First-principles data

compound  space group  case  theory  remark  result  experimental value
Ag2InGaO4  P2/m  -  MACE-MPA-0 (machine-learned potential)  -  VRH shear modulus G 40.94 GPa; Hill Young's modulus E<sub>H</sub> 109.5 GPa; Poisson's ratio (Voigt–Reuss–Hill average) 0.338; aggregate compressional wave velocity V<sub>P</sub> 4.920 km/s; polycrystalline shear wave velocity 2.434 km/s; θ<sub>D</sub>^el 337.9 K  -
ordered PbZr<sub>0.5</sub>Ti<sub>0.5</sub>O<sub>3</sub>  P4/mmm  Cmmm symmetry prior to relaxation  MS2  -  computed lowest direct band-gap energy E<sub>dir</sub> 2.261 eV  -
Bi<sub>2</sub>Cd<sub>2</sub>O<sub>7</sub>  Fd-3m  -  MACE-MPA-0 (machine-learned potential)  -  VRH shear modulus G 52.66 GPa; Hill Young's modulus E<sub>H</sub> 134.9 GPa; elastic stiffness coefficient c<sub>11</sub> 179.4 GPa; elastic stiffness coefficient c<sub>12</sub> 64.47 GPa; elastic stiffness coefficient c<sub>44</sub> 49.68 GPa; Poisson's ratio (Voigt–Reuss–Hill average) 0.281  -
RuWO5  I4mm  at 3 GPa  PBEsol  -  a 5.196 Å; unit-cell edge length c 8.457 Å; ρ 5.308 g cm⁻³; average nearest-neighbour interatomic distance 1.833 Å; minimum distance from W to its nearest neighbors 1.778 Å; d<sub>max</sub> from W to its first coordination shell 1.855 Å  -
Ga2AlP3  P3m1  on the lattice of Ga2AlAs3  PBEsol  -  m<sub>h</sub>* (harmonic average over directions) 0.182 mₑ; VRH shear modulus G 45.06 GPa; Hill Young's modulus E<sub>H</sub> 103.0 GPa; elastic stiffness coefficient c<sub>11</sub> 113.7 GPa; elastic stiffness coefficient c<sub>12</sub> 18.69 GPa  -
F<sub>4</sub>InNa  R-3m  -  PBEsol  -  K<sub>0</sub> 63 GPa  -
Cs<sub>4</sub>I<sub>12</sub>SnZr  R-3m  -  rev-vdW-DF2  -  m<sub>h</sub>* (harmonic average over directions) 0.994 mₑ  -
MnCo7  P4/mmm  -2.4% biaxial strain in the (001) plane  PBE  -  computed band gap 0.00 eV  -
GST124 (GeSb<sub>2</sub>Te<sub>4</sub>)  R3m  under uniaxial strain of +3% in the [1-100] direction  rev-vdW-DF2  -  a 4.368 Å; unit-cell edge length c 40.74 Å; ρ 6.230 g cm⁻³; average nearest-neighbour interatomic distance 2.994 Å; minimum distance from Te to its nearest neighbors 2.852 Å; d<sub>max</sub> from Te to its first coordination shell 3.266 Å  unstrained GeSb2Te4 (stable, layered, R-3m): density 6.467 g/cm³ (calculated from lattice parameters)
ordered SrHf<sub>0.5</sub>Ti<sub>0.5</sub>O<sub>3</sub>  Amm2  -  r²SCAN  -  formation energy from the elements -3.52 eV atom⁻¹  -
TiV2NbO8  Pm  +6.75% shear strain between [010] and [100]  PET-OMat-S (machine-learned potential)  doubtful  strain-induced change in total energy 5.475 meV/atom; shear stress τ 1.465 GPa  -
AlInN<sub>3</sub>Sc  P3m1  -  HSE06  -  computed band gap 2.90 eV  -
HfSi<sub>4</sub>W  Amm2  -  PET-OMat-S (machine-learned potential)  -  min. optical phonon freq. at Γ (imag. as negative) 47.45 cm-1  -
CdCrSTe  P3m1  under uniaxial strain of +1% in the [1-100] direction  r²SCAN  -  DOS within ~0.2 eV of E<sub>F</sub> 0.390 states/eV per atom; mean Fermi speed 3.735 10⁵ m/s; spin polarisation near the Fermi level 39.50 %; maximum site-projected spin moment 3.631 μ_B  -
GeO<sub>6</sub>Si<sub>2</sub>  C222  biaxial ε<sub>∥</sub> = -0.8%, (001) plane  PBE  -  volume per atom 14.8 Å³ per atom  -
Cd<sub>2</sub>SeTe<sub>2</sub>Zn  Imm2  biaxial ε<sub>∥</sub> = +1%, (100) plane  Stillinger-Weber (force field)  -  strain-induced change in total energy 1.593 meV/atom; mean biaxial stress (tension positive) 0.847 GPa  -
rutile ZnF2  P42/mnm  -  rSCAN  doubtful: it includes the strain energy of another functional's geometry  formation energy from the elements -2.59 eV atom⁻¹  formation enthalpy -764 kJ/mol, or -2.64 eV/atom (tetragonal)
ordered Hg<sub>0.2</sub>Zn<sub>0.8</sub>S  R3m  under uniaxial strain of -1% in the [1-100] direction  MACE-MPA-0 (machine-learned potential)  -  strain-induced change in total energy 0.478 meV/atom; σ (uniaxial, tension positive) -0.711 GPa  -
CdHgS2  P-4m2  -  MACE-MPA-0 (machine-learned potential)  -  volume per atom 26.7 Å³ per atom  -
CuTa  Pm-3m  initially P4/mmm  PET-OMat-S (machine-learned potential)  -  formation energy from the elements 0.19 eV atom⁻¹  -
Mn5CoPd10Sn4  R-3m  -  PBE  -  volume per atom 16.1 Å³ per atom  -
gamma-tungsten(VI) oxide  -  biaxial ε<sub>∥</sub> = -1%, (001) plane  PBEsol  -  a 7.539 Å; b lattice parameter 7.424 Å; unit-cell edge length c 7.742 Å; ρ 7.108 g cm⁻³; average nearest-neighbour interatomic distance 1.810 Å; minimum distance from O to its nearest neighbors 1.782 Å  WO3 (monoclinic, P21/c): a = 7.297, b = 7.528, c = 7.68 Å (powder, P21/n setting, XRD Rietveld refinement, on the paper's own axes); unstrained WO3 (monoclinic, P21/c): density 7.2 g/cm³
CoFeLi<sub>2</sub>P<sub>2</sub>  P-4m2  biaxial ε<sub>∥</sub> = +1%, (001) plane  PBE  -  volume per atom 13.3 Å³ per atom  -
boron phosphide (BP)  -  2D slab  HSE06  -  computed band gap 1.38 eV  -
ordered InTe<sub>0.5</sub>Se<sub>0.5</sub>  -  2D slab  r²SCAN  doubtful  electron affinity (EA) 4.08 eV  -
titanium monophosphide (TiP)  P-6m2  -  LDA (VWN)  -  net magnetic moment μ 0.21 Bohr magnetons per atom  -
CrFe2Co  I4/mmm  -  PBEsol  doubtful  ρ 8.905 g cm⁻³; average nearest-neighbour interatomic distance 2.443 Å; a 3.456 Å; unit-cell edge length c 6.953 Å; average of the 8 shortest interatomic distances from the Cr site 2.447 Å  -
C<sub>2</sub>PbSi  R3m  -  RPBE  -  computed band gap 0.59 eV  -
Nd2FeCo3Si4  P-4m2  -  PBE  -  volume per atom 15.6 Å³ per atom  -
half-Heusler GeNiZr  -  -  PBE  without LO-TO splitting  highest phonon wavenumber at q = 0 (without LO–TO splitting) 243 cm-1  -
ordered PtNiSi<sub>0.5</sub>Ge<sub>1.5</sub>  Pm  biaxial ε<sub>∥</sub> = +3%, (001) plane  PBE  -  DOS within ~0.2 eV of E<sub>F</sub> 0.332 states/eV per atom; strain-induced change in total energy 15.99 meV/atom; mean biaxial stress (tension positive) 5.496 GPa  -
AuCu3-type Sn<sub>3</sub>Y  Pm-3m  -3.6% strain along [111], no Poisson relaxation  PBEsol  without LO-TO splitting  highest phonon wavenumber at q = 0 (without LO–TO splitting) 173 cm-1  -